First-principles data

[HSE06+D3] barium hexaferrite (BaFe12O19) (remark: D3 may have made this false): volume = 10.7 Å³/atom [experiment: volume = 10.55 Å³/atom (diffraction)]
[PBEsol] rock-salt ZrN (Fm-3m): volume = 11.8 Å³/atom [experiment: volume = 11.99 Å³/atom (diffraction)]
[BEEF-vdW] La3LuSe6 (lanthanum lutetium selenide) (Pnnm): volume = 28.0 Å³/atom [experiment: volume = 26.68 Å³/atom (193 K, diffraction)]
[vdW-DF2] TiB (titanium boride) (Pnma): volume = 11.0 Å³/atom [experiment: volume = 10.67 Å³/atom (diffraction)]
[PBE] zinc-blende BP (F-43m): volume = 11.8 Å³/atom [experiment: volume = 11.68 Å³/atom (diffraction)]
[MS2] mixed-valence perovskite CsAuI3: volume = 41.4 Å³/atom [experiment: volume = 41.49 Å³/atom (297 K, diffraction)]
[BEEF-vdW] Ba2YCu3O7 (barium yttrium copper oxide) (Pmmm): volume = 13.9 Å³/atom [experiment: volume = 13.24 Å³/atom (diffraction)]
[r²SCAN+D3] GdFeO3 (gadolinium iron oxide) (Pnma): volume = 11.4 Å³/atom [experiment: volume = 11.50 Å³/atom (diffraction)]
[HSE06+D3] Ba3ZnSb2O9 (P63/mmc): volume = 13.9 Å³/atom [experiment: volume = 14.29 Å³/atom (diffraction)]
[r²SCAN+rVV10] red bronze KMo3O9 (C2/m): volume = 13.2 Å³/atom [experiment: volume = 13.59 Å³/atom (diffraction)]
[optB86b-vdW] Ni3Ti-type ZrPd3: volume = 16.0 Å³/atom [experiment: volume = 15.74 Å³/atom (diffraction)]
[r²SCAN+D3] spodumene (LiAlSi2O6): volume = 9.6 Å³/atom [experiment: volume = 9.71 Å³/atom (293 K, diffraction)]